According to HSE06+D3(BJ), W3VSe8 [P-6m2, #187] (+0.8% biaxial strain parallel to (10-10)) has a largest local magnetic moment (spin contribution) of 1.275 μ_B.

At the mBEEF level, Mg4CrSTe4 [I-4, #82] shows a largest local magnetic moment (spin contribution) of 3.829 μ_B.

At the PBEsol level, fluorite AmO2 (biaxially strained by +2.25% in the (001) plane, cell otherwise fixed) shows a largest local magnetic moment (spin contribution) of 4.814 μ_B, an elastic strain energy of 18.11 meV per atom and a direction-averaged in-plane stress σ_ip (positive for tension) of 9.653 GPa.

According to PBEsol, Sc3CoPt2 [P4/mmm, #123] (pressurized to 4 GPa) (remark: doubtful) has a largest local magnetic moment (spin contribution) of 0.499 μ_B.

According to r2SCAN, PbMn2F6 [P-31m, #162] (fixed PbCo2F6 cell) has a largest local magnetic moment (spin contribution) of 4.589 μ_B.

According to HSE06, Ce3Pt4Ge2Si2 [Immm] has a largest local magnetic moment (spin contribution) of 0.992 μ_B.

At the r2SCAN level, Ru2Ir9Co [P4/mmm, #123] (biaxially strained by +1% in the (100) plane, cell otherwise fixed) (remark: doubtful) shows a largest local magnetic moment (spin contribution) of 1.981 μ_B.

In the lab, MnSO4 (Cmcm) shows an ordered moment of 4.8 μB (orthorhombic, for Mn, 4.2 K). According to r2SCAN, α-MnSO4 has a largest local magnetic moment (spin contribution) of 4.204 μ_B.

At the LDA level, W2VTe4Se2 [P3m1, #156] shows a largest local magnetic moment (spin contribution) of 0.630 μ_B.

According to r2SCAN, Eu2H3Cl [P-3m1, #164] has a largest local magnetic moment (spin contribution) of 6.564 μ_B.

At the r2SCAN level, Ca3CoO [Pm-3m, #221] (spin spiral, turn angle 120°) shows a largest local magnetic moment (spin contribution) of 1.922 μ_B.

At the HSE06 level, BaSrMn4O6 [C2/m, #12] shows a largest local magnetic moment (spin contribution) of 4.492 μ_B.

According to HSE06, MnBeSe2 [P-4m2, #115] (spin spiral, turn angle 120°) has a largest local magnetic moment (spin contribution) of 4.417 μ_B and a ΔE vs. the calculation with initially parallel spins of -80.71 meV per Mn atom.

According to TASK, CoPtBr6 [C2/m, #12] (opposite spins on successive (010) layers) has a largest local magnetic moment (spin contribution) of 2.644 μ_B.

According to HSE06, LaRu2FeO6 [R3, #146] (+2.4% biaxial strain parallel to (0001)) has a largest local magnetic moment (spin contribution) of 4.089 μ_B.

At the LDA level, Mg6MnO8 [Fm-3m, #225] shows a largest local magnetic moment (spin contribution) of 2.700 μ_B.

According to MGGAC, RuAuF6 [R-3m, #166] has a largest local magnetic moment (spin contribution) of 2.254 μ_B.

At the HSE06 level, W2VSe4Te2 [P3m1, #156] shows a largest local magnetic moment (spin contribution) of 1.309 μ_B.

According to PBEsol, VCoSb [F-43m] (spins parallel) has a largest local magnetic moment (spin contribution) of 1.057 μ_B, a density of states within about 0.4 eV of the Fermi energy of 1.081 states/eV per atom and a spin polarisation of the electronic states near the Fermi level of 78.47 %.

At the HISS level, MnB2GeO6 [R-3, #148] (opposite spins on successive (0001) layers) shows a largest local magnetic moment (spin contribution) of 4.533 μ_B and an energy relative to the FM-initialized state of -0.32 meV per Mn atom.

According to r2SCAN, Sr2LuFeO6 [Fm-3m, #225] (+2% biaxial strain parallel to (001)) (remark: not the ground state) has a largest local magnetic moment (spin contribution) of 2.591 μ_B, an elastic strain energy of 9.710 meV per atom and a direction-averaged in-plane stress σ_ip (positive for tension) of 6.233 GPa.

At the TASK level, InSnCrCl6 [P3] shows a largest local magnetic moment (spin contribution) of 2.958 μ_B.

In the lab, LaCuTa2O7Cl (phase not stated) shows an ordered moment of 0.69 μB (for Cu, neutron diffraction). At the HSE12s level, LaCuTa2O7Cl [P4/mmm, #123] shows a largest local magnetic moment (spin contribution) of 0.839 μ_B.

As measured, Sr2IrO4 (I41/acd) has an ordered moment of 0.208 μB (for Ir, at 4 K, by neutron diffraction, on a single crystal). According to HSE06, Sr2IrO4 [P4/mmm, #123] (-2% biaxial strain parallel to (100)) has a largest local magnetic moment (spin contribution) of 1.751 μ_B.

At the r2SCAN+rVV10 level, Rb2LiMnH6 [P-3m1, #164] shows a largest local magnetic moment (spin contribution) of 1.700 μ_B and an element-resolved orbital moment for the most magnetic element of -0.010 μ_B.

According to HSE06+D3(BJ), Hf2VSe4Te2 [C2/m, #12] (pressurized to 1.5 GPa) has a largest local magnetic moment (spin contribution) of 1.830 μ_B.

According to PBE0, CdMnSe2 [Cm] (-1.6% biaxial strain in the (001) plane) has a largest local magnetic moment (spin contribution) of 4.457 μ_B.

At the HSE12 level, MgMnF6 [Fm-3m, #225] (parallel spin alignment) shows a largest local magnetic moment (spin contribution) of 2.520 μ_B.

According to HSE06, SrV2MoO8 [C2/m, #12] (-1.5% biaxial strain parallel to (010)) has a largest local magnetic moment (spin contribution) of 1.515 μ_B.

According to LC-ωPBE, MnAl2TiO6 [R3] (+1% biaxial strain in the (0001) plane) (remark: not the ground state) has a largest local magnetic moment (spin contribution) of 4.330 μ_B.

At the HSE06 level, alpha-Sr2VO4 [I4/mmm, #139] shows a largest local magnetic moment (spin contribution) of 1.013 μ_B.

At the r2SCAN+rVV10 level, C14H24CoN2O15P4 [C2/c, #15] shows a largest local magnetic moment (spin contribution) of 2.657 μ_B.